{"formula": "PtBaH2", "sg": "R-3m, #166", "xc": "PET-MAD-S 1.6 (machine-learned potential)", "remark": "without LO-TO splitting", "highest zone-center phonon [cm⁻¹]": 2026}
{"formula": "SnZrTiSe6", "sg": "R3, #146", "xc": "r2SCAN meta-GGA", "computed smallest direct gap [eV]": 0.562}
{"formula": "B4CO4", "sg": "I-4, #82", "case": "under 10 GPa pressure", "xc": "r2SCAN meta-GGA", "change in volume [%]": -3.468}
{"formula": "SnGeSi6", "sg": "Cm, #8", "xc": "HSE06 hybrid DFT", "computed band gap [eV]": 0.79}
{"formula": "Co3Mn", "sg": "R-3m, #166", "xc": "HISS", "computed band gap [eV]": 0.00}
{"formula": "CuZr2N", "sg": "R3m", "xc": "vdW-DF2", "density of states within about 0.2 eV of the Fermi level [states/eV per atom]": 0.534, "mean Fermi velocity [10⁵ m/s]": 2.680}
{"formula": "tetragonal NbLaO4", "case": "+1.6% (001) biaxial strain", "xc": "HISS", "volume [Å³ per atom]": 14.2, "lab value": "unstrained NbLaO4 (C2/c): volume 13.85 Å³/atom (diffraction)"}
{"formula": "Al5Mo3", "sg": "Fmm2, #42", "xc": "AM05", "formation energy [eV per atom]": -0.13}
{"formula": "Cs2OsO2F4", "sg": "C2/m", "case": "+1.2% uniaxial strain along [001]", "xc": "DFT (PBEsol)", "volume [Å³ per atom]": 18.7}
{"formula": "Ga2SrO4", "sg": "P2_1, #4", "xc": "r2SCAN meta-GGA", "density [g/cm³]": 4.775, "mean distance to the nearest neighbour [Å]": 1.931, "lattice constant a [Å]": 5.317, "lattice constant b [Å]": 8.984, "lattice constant c [Å]": 8.495, "β of the conventional cell [°]": 93.76}
{"formula": "InHfTe2", "sg": "R-3m, #166", "case": "keeping the HfInSe2 lattice", "xc": "DFT (PBEsol)", "resistivity times mean free path, ρλ (in the basal plane) [10⁻¹⁶ Ω m²]": 14.20, "resistivity times mean free path, ρλ (along c) [10⁻¹⁶ Ω m²]": 17.09}
{"formula": "Al3Ta2", "sg": "P4/m, #83", "xc": "HISS+SOC", "density of states within about 0.2 eV of the Fermi level [states/eV per atom]": 0.340}
{"formula": "AgCu3Cl4", "sg": "I-42m, #121", "case": "-0.8% (001) biaxial strain", "xc": "GFN1-xTB (tight binding)", "remark": "without LO-TO splitting", "highest zone-center phonon [cm⁻¹]": 253}
{"formula": "Pt2NiCr5N2", "sg": "I4/mmm, #139", "xc": "PET-OMat-S (machine-learned potential)", "shear modulus (Hill average) [GPa]": 104.6, "Young's modulus (Hill average) [GPa]": 254.1, "highest zone-centre vibration of the computed cell [cm⁻¹]": 618.7, "Poisson's ratio (Hill average)": 0.214, "longitudinal speed of sound in a polycrystal [km/s]": 5.220, "transverse speed of sound in a polycrystal [km/s]": 3.147}
{"formula": "Tl2HSBr", "sg": "P4mm, #99", "xc": "HSE06 hybrid DFT", "computed smallest direct gap [eV]": 2.337, "hole mass (harmonic mean over directions) [m_e]": 0.410}
{"formula": "α-O", "sg": "C2/m", "case": "at 4.5 GPa", "xc": "MN15-L", "largest spin moment on one atom [μB]": 0.838}
{"formula": "TaAlO4", "sg": "I4_1md, #109", "xc": "GW (G0W0@HSE06)", "computed band gap [eV]": 4.94}
{"formula": "PCl2Br", "sg": "P1, #1", "case": "keeping the AsCl2Br lattice", "xc": "rVV10", "mean distance to the nearest neighbour [Å]": 2.154, "mean distance from the P site to its 3 nearest neighbours [Å]": 2.170}
{"formula": "ScBiS3", "sg": "P2_1/m, #11", "xc": "r2SCAN+rVV10", "remark": "doubtful: it includes the strain energy of another functional's geometry", "formation energy [eV per atom]": -1.35}
{"formula": "Ir2Mg2P", "sg": "P4/mbm, #127", "xc": "r2SCAN meta-GGA", "volume [Å³ per atom]": 16.0}
{"formula": "ZnCuAu", "sg": "P3m1, #156", "xc": "DFT (PBEsol)", "lowest optical phonon at the zone centre (negative if imaginary) [cm⁻¹]": 35.61}
{"formula": "ScSrAs", "sg": "P4/nmm, #129", "xc": "HSE06 hybrid DFT", "computed band gap [eV]": 0.00}
{"formula": "NbTaMg4N6", "sg": "C2, #5", "xc": "DFT (PBEsol)", "lowest optical phonon at the zone centre (negative if imaginary) [cm⁻¹]": 131.0, "mean electronic relative permittivity": 6.487, "long-wavelength refractive index (mean over directions)": 2.547}
{"formula": "ZrNbCSn", "sg": "P-3m1, #164", "xc": "DFT (PBEsol)", "bulk modulus [GPa]": 154}